First-principles data

Within DFT-PBE, a 2D slab of S2 Se2 Ta1 V1 is found to have a degree of spin polarisation around EF of 21.41 % and a maximum local spin moment of 1.173 Bohr magnetons.
Within DFT-PBEsol, La1 Mn2 Na1 O6 [P4/mmm] (spins ferromagnetic) is found to have a maximum local spin moment of 2.627 Bohr magnetons.
Within DFT-PBE, Hf1 N6 Ti2 Zr3 [Amm2] is found to have a volume of 11.4 Å3/atom.
Al1 Cd1 Zn1 [P4mm] was studied in DFT-PBE, where its electronic DOS in a window of about ±0.2 eV centered on the Fermi energy equals 0.282 states/eV per atom and its Fermi velocity averaged over the Fermi surface equals 10.51 10⁵ m/s.
Within PET-MAD-S 1.6 (machine-learned potential), F1 Mo1 P1 [P-6m2] (remark: doubtful: it includes the strain energy of another functional's geometry) is found to have a heat of formation of -0.77 eV per atom.
Within DFT-PBE, Sn2HgSeTe2 [P3m1] is found to have a volume of 29.8 Å3/atom.
Bi6 Se1 Te5 [P3m1] (-3% biaxial strain in the (0001) plane) was studied in GFN1-xTB (tight binding), where its E_strain equals 9.205 meV per atom and its half-trace of the in-plane stress tensor (compression negative) equals -1.642 GPa.
Al2 Ga1 In1 O6 [R3] was studied in MACE-MPA-0 (machine-learned potential) (remark: without LO-TO splitting), where its top zone-centre optical mode equals 666 cm^-1.
O3-NaScO2 [R-3m] (+3% biaxial strain in the (0001) plane) was studied in HSE03, where its calculated direct band gap equals 6.095 eV.
Ge2 Si4 W3 [Fmm2] (+1.6% biaxial strain in the (010) plane) was studied in DFT-PBE (remark: doubtful), where its electronic DOS in a window of about ±0.2 eV centered on the Fermi energy equals 0.149 states/eV per atom.
2H-LiNbS2 [P63/mmc] was studied in vdW-DF, where its calculated Eg equals 0.76 eV.
Al2 Co6 Hf1 Nb1 Ta2 [P3m1] was studied in DFT-PBE, where its volume equals 13.5 Å3/atom.
Within DFT-PBE, low quartz (silica) (-1.5% biaxial strain in the (0001) plane) is found to have a volume of 13.1 Å3/atom. As measured, unstrained SiO2 (P3221) has a volume of 12.56 Å³/atom (298 K, diffraction).
Within r²SCAN+D3(BJ), Bi3 Sb1 Te6 [Pm] (-2.4% uniaxial strain along [100]) is found to have a volume of 34.2 Å3/atom.
Ga1 In1 O6 Sc2 [R3] was studied in DFT-r2SCAN (remark: doubtful: it includes the strain energy of another functional's geometry), where its heat of formation equals -2.89 eV per atom.
Within PBE+rVV10L, BaSrHfTiO6 [Pmmm] (+2% biaxial strain in the (100) plane, other dimensions held) is found to have a calculated Eg of 2.25 eV.